First-principles data

rhombohedral AlScN$_{2}$ in R$\bar{3}$m by PBE -> calculated smallest direct gap 2.580 eV
LaYTi2O6 in Pm, on the lattice of LaYSc2O6 by PBEsol -> density of states within about 0.2 eV of the Fermi level 0.391 states/eV per atom, spin polarisation near the Fermi level 96.49 %, largest spin moment on one atom 0.793 μB
trigonal Ga$_{4}$In$_{4}$SSe$_{7}$ in P3m1, pressurized to 4 GPa by LDA -> calculated band gap 0.55 eV
rhombohedral NbNaO$_{2}$ in R$\bar{3}$m by MACE-MPA-0 (machine-learned potential) -> volume 11.3 Å³/atom; vs measured: NbNaO2 (P63/mmc): volume 11.01 Å³/atom (diffraction)
trigonal SiO$_{2}$ in P3$_{1}$21, (0001) biaxial strain, ε = +3.6% by GW (G₀W₀@PBE) -> calculated smallest direct gap 9.212 eV; vs measured: unstrained SiO2 (P42/mnm): optical gap 8.75 eV (single crystal, 290 K, optical absorption threshold)
O3-CoNaO$_{2}$ in R$\bar{3}$m by PBE -> volume 9.7 Å³/atom
hexagonal In$_{2}$Mg$_{2}$O$_{5}$ in P6$_{3}$/mmc, (11$\bar{2}$0) biaxial strain, ε = +2% by PBE -> energy relative to the unstrained cell 5.261 meV/atom, mean in-plane stress, positive in tension 3.329 GPa
tetragonal HgMnBa$_{2}$S$_{4}$ in P4/mmm, ferromagnetic by HSE03 -> net magnetic moment 0.61 μB/atom
tetragonal ZrSiS in P4/nmm, (110) biaxial strain, ε = +0.8% by PBEsol -> energy relative to the unstrained cell 1.942 meV/atom, mean in-plane stress, positive in tension 2.582 GPa
tetragonal Al$_{2}$GaNP$_{2}$ in I$\bar{4}$m2 by PET-OMAD-S (machine-learned potential) -> volume 16.3 Å³/atom
rhombohedral GaInAsSb in R3m by PBE -> lattice constant a 4.387 Å, lattice constant c 21.47 Å, density 5.307 g/cm³, mean distance to the nearest neighbour 2.590 Å, shortest distance from In to its first shell of neighbours 2.686 Å, longest distance from In to its first shell of neighbours 2.870 Å
rhombohedral NbSTe in R3m by r²SCAN+D3(BJ) -> density 6.016 g/cm³, mean distance to the nearest neighbour 2.582 Å, lattice constant a 3.508 Å, lattice constant c 19.62 Å, mean distance from the Nb site to its 3 nearest neighbours 2.470 Å